Calculated properties

compound, symmetry, functional, energy of formation [eV per atom], measured
NbRhP, #62, r²SCAN, -1.0, -
BaSr4Au2O8, #139, r²SCAN, -2.2, -
Bi2PdO4, P4/ncc, r²SCAN, -1.1, -
ZrTiAs, #139, r²SCAN, -1.1, -
β-TiBr3, -, r2SCAN+U+rVV10, -1.4, TiBr3 (phase not stated): formation enthalpy -550.2 kJ/mol (298.15 K)
Nd3GaO6, #36, r²SCAN, -3.3, -
Sc2AsS, #166, r²SCAN, -1.9, -
CuHg2BS4, #82, r²SCAN, -0.3, -
NaPdPS4, I4/mcm, r²SCAN, -0.7, -
scheelite-type SrCrO4, -, r²SCAN, -2.5, "SrCrO4 (monoclinic, P21/c): formation enthalpy -2.479 eV/atom"
ZrSnO3, R-3, r2SCAN+rVV10, -2.7, -
Pb2Se5, #1, r2SCAN+rVV10, -0.3, -
TeSO4, #46, r²SCAN, -1.1, -
CuSi2P3, Imm2, r²SCAN, -0.3, -
ThOs4As12, #204, r²SCAN, -0.4, -
BaCuO2(O2), #2, r²SCAN, -1.3, -
CdSeO3, #62, r²SCAN, -1.1, "CdSeO3 (β, γ): formation enthalpy -586.7 kJ/mol (298 K, approximate, derived from dissolution enthalpy, acid solution calorimetry)"
SrCaGaGeN, #11, r²SCAN, -0.8, -
Pt2S3, #166, r2SCAN+rVV10, -0.4, -
Ga2Al4O8(O2), #58, r²SCAN, -2.6, -
Ga3AlN4, #215, r²SCAN, -0.9, -
Ca3ZnON2, #123, r²SCAN, -1.5, -
Bi2ZnB2O7, #32, r²SCAN, -1.9, -
CsCl-type TlI, -, r2SCAN+rVV10, -0.7, TlI (Cmcm): formation enthalpy -31.1 kcal/mol (298 K)
uklonskovite (NaMg(SO4)F·2H2O), -, r²SCAN, -1.8, -
Ag3BO3, #155, r²SCAN, -1.0, -
AgAuF5, #2, r²SCAN, -1.3, -
Cu2ZnGeSe4, #82, r²SCAN, -0.4, -
LaMn2SiN, #63, r²SCAN, -0.9, -
CuScSnSe2S, #63, r²SCAN, -1.0, -
Sr2PrSbO6, #14, r²SCAN, -2.8, -
ScPd, Pm-3m, r²SCAN, -0.9, formation enthalpy -0.926 eV/atom